r2SCAN meta-GGA gives ternary skutterudite Ge3Ir2Se3 (R-3) a shear elastic modulus of 77 GPa and an E of 190 GPa.
r2SCAN meta-GGA predicts that Ca4 N9 Ta3 Ti2 (#164) has a shear elastic modulus of 159 GPa and an E of 383 GPa.
r2SCAN meta-GGA gives Mg2AuIn (P4/mmm) a shear elastic modulus of 17 GPa and an E of 46 GPa.
r2SCAN meta-GGA predicts that LaGaN2 (Pbca) has a shear elastic modulus of 27 GPa and an E of 73 GPa.
r2SCAN meta-GGA gives Be2 Mg1 Se3 (#9) a shear elastic modulus of 36 GPa and an E of 91 GPa.
r2SCAN+rVV10 gives O6 Pb1 Si2 (#162) a shear elastic modulus of 130 GPa and an E of 326 GPa.
r2SCAN+rVV10 predicts that As1 In4 Se1 (#164) has a shear elastic modulus of 26 GPa and an E of 65 GPa.
r2SCAN+rVV10 gives wurtzite-kesterite Ag2ZnSnS4 a shear elastic modulus of 16 GPa and an E of 45 GPa.
r2SCAN meta-GGA predicts that Sc1 Tc2 (#194) has a shear elastic modulus of 36 GPa and an E of 101 GPa.
r2SCAN+rVV10 gives K3 O7 W2 (#139) a shear elastic modulus of 62 GPa and an E of 159 GPa.
r2SCAN+rVV10 predicts that Ge1 Te1 (#186) has a shear elastic modulus of 20 GPa and an E of 50 GPa. When Ge1 Te1 (R3m) is measured, the shear modulus is 20 GPa (resonant ultrasound spectroscopy at room temperature). When Ge1 Te1 (rhombohedral, R3m) is measured, the Young's modulus is 58.5 GPa (ceramic, 300 K, derived from ultrasonic sound velocities).
r2SCAN+rVV10 gives Pb1 S2 Tl2 (#166) a shear elastic modulus of 16 GPa and an E of 42 GPa.
r2SCAN meta-GGA gives GaAlN2 (Pmc21) a shear elastic modulus of 122 GPa and an E of 306 GPa.
r2SCAN+rVV10 gives ZnB2Se4 (Pc) a shear elastic modulus of 47 GPa and an E of 116 GPa.
r2SCAN meta-GGA gives Be1 Li1 N7 Sc2 Ti4 (#160) a shear elastic modulus of 175 GPa and an E of 426 GPa.
r2SCAN meta-GGA predicts that Ta2Mo4C3N3 (Amm2) has a shear elastic modulus of 264 GPa and an E of 637 GPa.